CeGa2 (P6/mmm): calculated and measured properties

Formation energy
- experiment: -213.3 kJ/mol, or -0.7369 eV/atom (formation enthalpy, high-temperature direct synthesis calorimetry)
- calculated, r²SCAN: -0.722 eV/atom
- calculated, SevenNet-0 (machine-learned potential): -0.602 eV/atom
- calculated, GGA-PBEsol: -0.576 eV/atom
- calculated, GGA-PBE: -0.588 eV/atom
- calculated, PET-OMat-S (machine-learned potential): -0.584 eV/atom

Net moment
- experiment: 0.4667 μB (saturation moment per atom)
- calculated, r²SCAN: 0.35 μB/atom
- calculated, vdW-DF2: 0.263 μB/atom
- calculated, OFR2: 0.291 μB/atom
- calculated, HSE: 0.339 μB/atom
- calculated, GGA-PBEsol: 0.156 μB/atom
- calculated, LDA: 0.178 μB/atom
- calculated, BLYP+SOC: 0.213 μB/atom
- calculated, GGA-PBE: 0 μB/atom
- calculated, rSCAN: 0.204 μB/atom